Formula  Space group  System  Theory  Remark  Result  lab value
MgNi$_{2}$Sb  Fm-3m, #225  -  r2SCAN  -  mean density of states in a window of roughly ±0.2 eV centred on E$_{F}$ 0.399 states/eV per atom; Fermi-surface average of v$_{F}$ 6.552 10⁵ m/s; G$_{VRH}$ 47.08 GPa; VRH Young's modulus 125.9 GPa; C11 159.6 GPa; C12 113.6 GPa  -
delta-AuSn  P63/mmc  -1% biaxial strain in the (0001) plane  HSE06  -  mean density of states in a window of roughly ±0.2 eV centred on E$_{F}$ 0.295 states/eV per atom; Fermi-surface average of v$_{F}$ 13.01 10⁵ m/s; energy relative to the unstrained structure 2.419 meV atom⁻¹; average in-plane normal stress (+ tensile, − compressive) -1.626 GPa  -
Cu3AgCd2Si2S4Te4  C2  -  MACE-MPA-0 (machine-learned potential)  -  cell volume per atom 24.9 Å3/atom  -
Fe$_{2}$S$_{3}$ (diiron trisulfide)  P-31c, #163  -  LDA  doubtful: it includes the strain energy of another functional's geometry  heat of formation -0.68 eV atom⁻¹  -
Ta$_{3}$Au  Cmmm, #65  at a pressure of 8 GPa  MGGAC  -  mean density of states in a window of roughly ±0.2 eV centred on E$_{F}$ 0.734 states/eV per atom; Fermi-surface average of v$_{F}$ 4.268 10⁵ m/s  -
Mg$_{3}$Zn$_{3}$S$_{4}$Se$_{2}$  P3m1, #156  uniaxially strained by +2% along [1-100]  HSE06  -  mean strain normal to the load axis -0.606 %  -
CaPb$_{2}$Te$_{3}$  C2/m, #12  -  PBEsol  -  average electron effective mass 0.16 m0  -
SrCa$_{3}$Pt$_{2}$Pd  R3m, #160  25% unlike-species pairs, R3m ordering  PET-OMat-S (machine-learned potential)  -  E$_{rel}$ (reference: R3m ordering, 50% unlike pairs) 5.874 meV atom⁻¹  -
C$_{3}$Br$_{6}$  P-1, #2  -  rVV10  -  average electron effective mass 1.60 m0  -
CeWO$_{4}$  C2/c, #15  -  CHGNet 0.3.0 (machine-learned potential)  without LO-TO splitting  ω$_{max}$(Γ) 465 cm-1  -
V$_{2}$Al  I4/mmm, #139  -  PBEsol  -  C13 102.0 GPa; C33 245.9 GPa; C44 123.3 GPa; VRH Poisson's ratio 0.246; isotropic aggregate V$_{P}$ 7.488 km s⁻¹; transverse acoustic velocity v$_{T}$ in polycrystalline form 4.346 km s⁻¹  -
D03 triiron silicide  -  +2.4% axial strain along [001] at fixed cross-section  HSE06  -  magnetic moment 2.08 μB/atom  unstrained Fe3Si (D0_3, Fm-3m): saturation moment per atom = 1.27 μB (6.5 K, bulk, prepared at 800 C)
Mg4Pd3Cd  R-3m  -  optPBE-vdW  -  heat of formation -0.58 eV atom⁻¹  -
KYIn$_{2}$Cl$_{6}$  R3, #146  sheared by +1.5% between the [1-100] and [0001] axes  HSE06  -  calculated minimum vertical band gap 4.790 eV; energy relative to the unstrained structure 0.141 meV atom⁻¹; tangential stress 0.085 GPa  -
Nb$_{3}$Ru  Pm-3n, #223  uniaxially strained by +0.5% along [111]  PBEsol  -  mean density of states in a window of roughly ±0.2 eV centred on E$_{F}$ 0.726 states/eV per atom; energy relative to the unstrained structure 0.210 meV atom⁻¹; stress along the uniaxial loading direction (positive for tension) 0.806 GPa  -
RuCoNiSi6  Imm2  -  WC  -  mean density of states in a window of roughly ±0.2 eV centred on E$_{F}$ 0.346 states/eV per atom  -
LuFe2  Fd-3m  -  r2SCAN+rVV10  -  mean density of states in a window of roughly ±0.2 eV centred on E$_{F}$ 0.991 states/eV per atom; spin polarization near E$_{F}$ -44.55 %; largest atomic spin magnetic moment 2.256 μB  ordered moment = 1.7 μB (C15 cubic Laves, for Fe, neutron diffraction)
grumiplucite (HgBi$_{2}$S$_{4}$)  -  -  RS-DDH  -  calculated electronic band gap 1.75 eV  band gap = 1.41 eV (powder, diffuse reflectance)
InB$_{3}$N$_{3}$P  Amm2, #38  -  GFN1-xTB (tight binding)  -  mean density of states in a window of roughly ±0.2 eV centred on E$_{F}$ 0.333 states/eV per atom  -
Zr2Co3Ni  R-3m  +0.75% biaxial strain in the (10-10) plane  PBEsol  -  mean density of states in a window of roughly ±0.2 eV centred on E$_{F}$ 1.266 states/eV per atom; energy relative to the unstrained structure 1.727 meV atom⁻¹; average in-plane normal stress (+ tensile, − compressive) 2.654 GPa  -
ordered NbReS$_{3.5}$Te$_{0.5}$  Pm, #6  -  HSE06+D3  -  cell parameter a 5.526 Å; cell length b 3.204 Å; cell length c 12.89 Å; crystallographic density D$_{x}$ 6.625 g/cm³; ⟨d$_{NN}$⟩ 2.407 Å; lattice parameter β (conventional cell) 90.23 degrees  -
Ce$_{2}$Au$_{2}$O$_{2}$TeS  Imma, #74  -  SOGGA  -  magnetic moment 0.09 μB/atom  -
ZrPd$_{2}$In  Fm-3m, #225  -  M06-SX  -  cell volume per atom 18.0 Å3/atom  -
Ga$_{2}$Al$_{5}$P$_{4}$As$_{3}$  R3m, #160  -  PET-MAD-S 1.6 (machine-learned potential)  -  wavenumber of the lowest-lying optical phonon at the Brillouin zone centre (negative if imaginary) 39.66 cm-1  -
Ca$_{2}$MgO$_{2}$I$_{2}$  C2/m, #12  -  r2SCAN  -  crystallographic density D$_{x}$ 4.004 g/cm³; ⟨d$_{NN}$⟩ 2.355 Å; cell length b 3.994 Å; cell length c 8.132 Å; lattice parameter β (conventional cell) 121.9 degrees; average Mg-site bond length (2 nearest neighbors) 1.916 Å  -
C$_{20}$H$_{10}$N$_{2}$  P-1, #2  at a pressure of 6 GPa  r2SCAN+D3(BJ)  -  cell parameter a 3.429 Å; cell length b 11.76 Å; cell length c 12.85 Å; crystallographic density D$_{x}$ 1.795 g/cm³; ⟨d$_{NN}$⟩ 1.166 Å; d$_{min}$(C–first shell) 1.073 Å  C20H10N2 (P-1): a = 3.79, b = 12.861, c = 13.503 Å (100 K, X-ray diffraction, on the paper's own axes)
CsNpAgS$_{3}$  Cmcm, #63  -  LDA+SOC  -  magnetic moment 0.42 μB/atom  -
Ti4Co5Al  P4/mmm  -  PBEsol+DMFT  -  calculated electronic band gap 0.00 eV  -
Sr$_{2}$CaAsPO$_{8}$  R3m, #160  -  HSE06  -  calculated minimum vertical band gap 6.532 eV; median of the optical transition energies 12.92 eV  -
NbSeSH  R3m, #160  -  rVV10  -  average electron effective mass 0.73 m0  -
TiSSe  I212121  +2% uniaxial strain along [010]  GW (G0W0@PBE)  -  calculated electronic band gap 2.25 eV  -
γ′-TaCo$_{3}$  -  +3% axial strain along [111] at fixed cross-section  rMS-RPBEl  -  mean density of states in a window of roughly ±0.2 eV centred on E$_{F}$ 0.687 states/eV per atom; Fermi-surface average of v$_{F}$ 2.905 10⁵ m/s; energy relative to the unstrained structure 15.69 meV atom⁻¹; stress along the uniaxial loading direction (positive for tension) 14.11 GPa  -